First-principles data

Q: What does r2SCAN give for AlHf2N (space group C2/m, No. 12)?
A: The lattice parameter along the a axis is 5.492 angstrom, the unit cell dimension b is 3.172 angstrom, the c is 7.435 angstrom, the theoretical density is 10.53 g/cm3, the average distance from each atom to its closest neighbor is 2.415 angstrom and the average distance from N to its 6 nearest neighbors is 2.236 angstrom.

Q: What does r2SCAN give for Cu2ScLaO4 (space group P-3m1, No. 164)?
A: The cell volume per atom is 15.5 Å^3/atom.

Task: estimate the PBEsol result for Al4W3Nb (space group Pm, No. 6) (using the Ti3NbAl4 cell parameters) (remark: without LO-TO splitting).
Answer: highest-frequency Γ mode without LO–TO splitting 375 cm⁻¹

Q: What does HSE06 give for Heusler InPd2Mn?
A: The near-Fermi-level density of states (DOS, window half-width ≈ 0.2 eV) is 0.332 states/eV per atom, the spin polarization near the Fermi level is -13.04 % and the largest local magnetic moment (spin contribution) is 4.540 Bohr magnetons.
As measured, it has an ordered moment of 4.3 μB (cubic, for Mn, 4.2 K).

Task: estimate the PBEsol result for InLaAg2Si (space group I4mm, No. 107).
Answer: near-Fermi-level density of states (DOS, window half-width ≈ 0.2 eV) 0.379 states/eV per atom, Hill-averaged shear modulus GH 38.19 GPa, polycrystalline Young's modulus (Hill) 100.0 GPa, second-order elastic constant C11 137.9 GPa, second-order elastic constant C12 47.54 GPa and second-order elastic constant C13 75.72 GPa

Q: What does PET-OMAD-S (machine-learned potential) give for Be2HgS2Se (space group R3m, No. 160)?
A: The softest optical mode frequency at q = 0 (negative if unstable) is 39.74 cm⁻¹.

Q: What does MACE-MPA-0 (machine-learned potential) give for KGeTaO5 (space group C2/c, No. 15)?
A: The K0 is 108 GPa.

Q: What does HSE12s give for WNb2 (space group I4/mmm, No. 139)?
A: The near-Fermi-level density of states (DOS, window half-width ≈ 0.2 eV) is 0.880 states/eV per atom and the average band velocity magnitude at EF is 5.888 10⁵ m/s.

Task: estimate the HSE06 result for Rb2PoBr6 (space group I4/m, No. 87).
Answer: ΔEf -1.25 eV/atom

Q: What does HSE06 give for Cu4AgNb (space group F-43m, No. 216)?
A: The near-Fermi-level density of states (DOS, window half-width ≈ 0.2 eV) is 0.338 states/eV per atom, the Hill-averaged shear modulus GH is 68.58 GPa, the polycrystalline Young's modulus (Hill) is 178.4 GPa, the second-order elastic constant C11 is 226.1 GPa, the second-order elastic constant C12 is 111.0 GPa and the second-order elastic constant C44 is 77.10 GPa.

Task: estimate the BEEF-vdW result for FeAl (space group Pm-3m).
Answer: magnetic moment 0.36 μB per atom

Q: What does PET-MAD-S 1.6 (machine-learned potential) give for NiFrH (space group Cmcm, No. 63)?
A: The cell volume per atom is 24.6 Å^3/atom.

Task: estimate the r2SCAN50 result for LaRbKAsSe4 (space group P2/m, No. 10).
Answer: calculated minimum direct energy gap 4.000 eV

Q: What does r2SCAN give for ordered Sn0.5Ge2.5C (space group R3m, No. 160) (-1.5% (0001) biaxial strain)?
A: The near-Fermi-level density of states (DOS, window half-width ≈ 0.2 eV) is 0.060 states/eV per atom, the strain energy is 5.122 meV per atom and the direction-averaged in-plane stress σip (positive for tension) is -3.020 GPa.

Q: What does HSE06 give for ZrHf3N3 (space group R3m, No. 160)?
A: The near-Fermi-level density of states (DOS, window half-width ≈ 0.2 eV) is 0.439 states/eV per atom.

Task: estimate the HSE06 result for zinc-blende HgSe (-3% (111) biaxial strain).
Answer: cell volume per atom 28.6 Å^3/atom
Measurements on unstrained HgSe (F-43m) find a volume of 28.15 Å³/atom (diffraction).